Computed values

formula	symmetry	system	functional	remark	net magnetic moment μ [Bohr magnetons per atom]	measured
NiCoO$_{2}$	P2/m	+2.4% biaxial strain in the (001) plane	r2SCAN meta-GGA	-	0.00	-
VLiO$_{2}$	I4$_{1}$/amd	-	DFT (PBEsol)	-	0.00	-
MnAg$_{5}$AsO$_{6}$	P-31c	-	PBE+U	-	0.38	-
Ni2MnIn	Fm-3m	-0.8% biaxial strain in the (001) plane	PW91	-	1.08	unstrained Ni2MnIn (Fm-3m): saturation moment per atom = 1.143 μB (low-temperature magnetization)
Ta$_{3}$Cr$_{2}$HfN$_{6}$	Pmm2	on the lattice of HfTi2Ta3N6	DFT (PBE)	-	0.45	-
VNb2TaO8	P2/m	+2% uniaxial strain along [100], other dimensions held	BLYP	doubtful	0.21	-
H$_{12}$CuPbN$_{2}$O$_{6}$	P-1	-	r2SCAN meta-GGA	-	0.05	-
Fe$_{3}$MoSr$_{4}$O$_{12}$	P4/mmm	-	DFT (PBEsol)	-	0.51	-
SnEuN$_{2}$	P3m1	-3% biaxial strain in the (10-10) plane	DFT (PBE)	-	1.64	-
L10 NiFe	-	-	DFT (PBEsol)	-	1.57	Fe0.5Ni0.5 (alloy, Fm-3m): saturation moment per atom = 1.56 μB (single crystal, 300 K, disordered, volume magnetization)
FePd$_{3}$	C2/m	on the lattice of Ni3Fe	DFT (PBEsol)	-	0.80	unstrained FePd3 (Pm-3m): net moment = 1.1 μB/atom (reduced to 0 K, by magnetic induction measurements)
Pd$_{2}$Mn	Pnma	+2% biaxial strain in the (001) plane	DFT (PBEsol)	-	0.00	-
NiMn$_{2}$SSe$_{2}$	P3m1	-	r2SCAN meta-GGA	doubtful	1.33	-
Cu$_{4}$Ni$_{2}$Co	Imm2	+2.25% uniaxial strain along [010]	DFT (PBE)	-	0.32	-
triclinic Al$_{11}$Mn$_{4}$	-	+3.6% biaxial strain in the (100) plane, other dimensions held	DFT (PBE)	doubtful	0.17	-
MnTiSr$_{2}$O$_{6}$	P4/mmm	+4.5% shear strain between [110] and [001]	DFT-LDA	not the ground state	0.30	-
NbTiO$_{4}$	I-4m2	+1.5% uniaxial strain along [100]	DFT (PBE)	-	0.11	-
NiFe$_{2}$O$_{3}$	C2/m	-	PBE+U	-	0.00	-
Fe2Co4PbSi	R-3m	+1% biaxial strain in the (0001) plane	r2SCAN meta-GGA	-	1.46	-
Ni$_{9}$Fe$_{12}$Ti$_{2}$Si$_{6}$	Fm-3m	-	DFT (PBE)	-	0.78	-
MnTe	Cmcm	+2.4% uniaxial strain along [010], other dimensions held	DFT (PBE)	-	0.00	-
TlMnCsF$_{6}$	Imma	-	PBE+U	-	0.00	-
RuNbO4	Cmmm	+2.4% biaxial strain in the (001) plane	r2SCAN meta-GGA	-	0.22	-
SnVZr$_{2}$Se$_{8}$	P-3m1	-	PBE+D3(BJ)	-	0.09	-